Computed values

TiSi2C3 (space group P3m1) by GGA-PBEsol -> V/N 11.2 Å³/atom
Al2PAs (space group Cm), +1.6% biaxial strain in the (001) plane by PET-OMat-S (machine-learned potential) -> V/N 22.7 Å³/atom
TaY3O7 (space group Cmcm), at 8 gigapascals by PET-OMat-S+D3(BJ) (machine-learned potential) -> V/N 12.6 Å³/atom; vs lab value: TaY3O7 (C2221) at ambient pressure: volume = 13.17 Å³/atom (diffraction)
orthorhombic lanthanum manganite by r²SCAN -> V/N 12.0 Å³/atom; vs lab value: volume = 12.14 Å³/atom (diffraction)
ZnPbSSe (space group R3m) by vdW-DF-cx -> V/N 22.1 Å³/atom
cubic strontium titanate by GGA-PBEsol -> V/N 11.8 Å³/atom; vs lab value: volume = 11.91 Å³/atom (diffraction)
Fe2SSe (space group P4mm) by PBE+D3(BJ) (remark: doubtful) -> V/N 16.6 Å³/atom
Be (space group P63/mmc) by PET-OMat-S (machine-learned potential) -> V/N 7.8 Å³/atom; vs lab value: volume = 8.11 Å³/atom (diffraction)
AlGa2In3P6 (space group Cm) by PET-MAD-S 1.6+D3(BJ) (machine-learned potential) -> V/N 22.6 Å³/atom
antimony trisulfide (Sb2S3) (space group R-3m) by r2SCAN+D4 -> V/N 24.4 Å³/atom; vs lab value: Sb2S3 (Pnma): volume = 24.36 Å³/atom (diffraction)
Lu2Ge2O5 (space group P-3m1), at 1.5 GPa by GGA-PBEsol -> V/N 13.7 Å³/atom
ordered Hg0.5Zn0.5Se (space group P-4m2) by r2SCAN+D3(BJ) -> V/N 25.5 Å³/atom